First-principles data

CsCl-type LiAg [Pm-3m]; PBE (remark: doubtful); ⟨v_F⟩: 9.016 10⁵ m/s
LiInAuSn [#216]; PBEsol (remark: doubtful); ⟨v_F⟩: 8.716 10⁵ m/s
ZrNbMo2 [#10]; r2SCAN (remark: doubtful); ⟨v_F⟩: 4.621 10⁵ m/s
hcp Co; PBEsol; ⟨v_F⟩: 3.743 10⁵ m/s; degree of spin polarisation around E_F: -61.06 %; maximum local spin moment: 1.563 Bohr magnetons; free-carrier plasma energy averaged over all directions: 6.356 eV; intraband plasma energy for polarisation parallel to the basal plane: 6.125 eV; intraband plasma frequency ω_p (E ∥ c): 6.795 eV [measured: ordered moment 1.71 μB (powder, for Co), plasma energy 3.97 eV (Drude fit by eye to infrared optical constants)]
SnCuO2 [#99]; LDA; ⟨v_F⟩: 3.436 10⁵ m/s
AuSn2 [Fm-3m]; PBE (remark: doubtful); ⟨v_F⟩: 9.207 10⁵ m/s
hcp Mg [P63/mmc], at 2 GPa; r2SCAN (remark: doubtful); ⟨v_F⟩: 9.174 10⁵ m/s
Cu3Sn [#187]; LDA (remark: doubtful); ⟨v_F⟩: 8.150 10⁵ m/s
ZrCl [#216]; LDA (remark: doubtful); ⟨v_F⟩: 3.836 10⁵ m/s
ordered Nb0.5Ta0.5P [#187]; LDA; ⟨v_F⟩: 3.534 10⁵ m/s
Co2FeIn [#225], at the lattice parameters of Co2FeAl; LDA; ⟨v_F⟩: 5.742 10⁵ m/s; maximum local spin moment: 2.790 Bohr magnetons
Zn2BiBr [#160]; PBEsol+D3(BJ) (remark: doubtful); ⟨v_F⟩: 3.624 10⁵ m/s